First-principles data

Formula  Space group  Case  Theory  Result  experiment
C1 Mo1 N1 Ti1  #156  biaxially strained by -2.4% in the (10$\bar{1}$0) plane  PET-OMAD-S (machine-learned potential)  ΔE vs. the undeformed cell 23.63 meV/atom; mean biaxial stress (tension positive) -16.32 GPa  -
Er$_{2}$CH$_{2}$  #119  -  PET-OMat-S (machine-learned potential)  E$_{form}$ -0.23 eV atom⁻¹  -
La2YAl3O9  P-3m1  +1.6% uniaxial strain along [11-20]  DFT (LDA)  hole conductivity effective mass (directional harmonic mean) 0.873 m0  -
cubic BaTiO3  Pm-3m  -  DFT-PBE  Poisson's ratio from the Hill-averaged bulk and shear moduli 0.224; polycrystalline longitudinal sound velocity 7.241 km s⁻¹; v$_{t}$ (polycrystal) 4.318 km s⁻¹; Debye temperature derived from elastic moduli 604.3 K  BaTiO3 (P4mm): longitudinal speed of sound = 5.64 km/s, transverse speed of sound = 3.03 km/s (293 K, sample density 5.5 g/cm3); BaTiO3 (tetragonal, P4mm): Poisson's ratio = 0.332 (polycrystal, 293 K, isotropic average from single-crystal data)
Br6 Se1 Tl2  #225  -  DFT (LDA)  Poisson's ratio from the Hill-averaged bulk and shear moduli 0.314; polycrystalline longitudinal sound velocity 2.652 km s⁻¹; v$_{t}$ (polycrystal) 1.381 km s⁻¹; Debye temperature derived from elastic moduli 150.8 K  -
NaCl-type LaN  -  biaxially strained by +3% in the (001) plane  PBE+D3(BJ)  volume per atom 19.2 Å³ per atom  unstrained LaN (Fm-3m): volume = 18.50 Å³/atom (diffraction)
Ag2 Al5 Cu3  #12  under +6.75% shear between [001] and [010]  DFT-PBEsol  average distance from each atom to its closest neighbor 2.462 Å; minimum distance from Ag to its nearest neighbors 2.607 Å; distance from silver to the furthest atom in its first coordination sphere 2.796 Å  -
C1 N2 Ta2 W1  #6  biaxially strained by -1.2% in the (010) plane  PET-MAD-S 1.6 (machine-learned potential)  volume per atom 11.2 Å³ per atom  -
Nb3 O8 Zr1  #47  -  DFT-PBEsol  E$_{form}$ -2.81 eV atom⁻¹  -
Mg10 Ni3 Rh1  #194  -  DFT-PBE  largest on-site spin moment 0.000 μB  -
Al2 N6 Sc3 Y1  #8  -  DFT-PBE  hole conductivity effective mass (directional harmonic mean) 0.466 m0  -
Al2 C1 S1  #156  -  DFT-HSE06  calculated minimum direct band gap 3.335 eV  -
cubic SrZrO3  Pm-3m  -  vdW-DF  calculated minimum direct band gap 3.627 eV  -
α-HFeO$_{2}$  -  biaxially strained by +3% in the (010) plane  DFT-PBE  net spin moment 0.00 Bohr magnetons per atom  -
Ba3TaTi2O9  P4/mmm  +1.12% shear strain between [100] and [001]  DFT-PBE  ΔE vs. the undeformed cell 0.530 meV/atom; shear stress 1.132 GPa  -
Hg2 La1  #191  under biaxial strain of -3% in the (0001) plane, other dimensions fixed  DFT-PBE  electronic density of states near the Fermi level (within about 0.2 eV) 0.776 states/eV per atom; average Fermi velocity 4.861 10⁵ m/s; ΔE vs. the undeformed cell 26.03 meV/atom; mean biaxial stress (tension positive) -5.668 GPa  -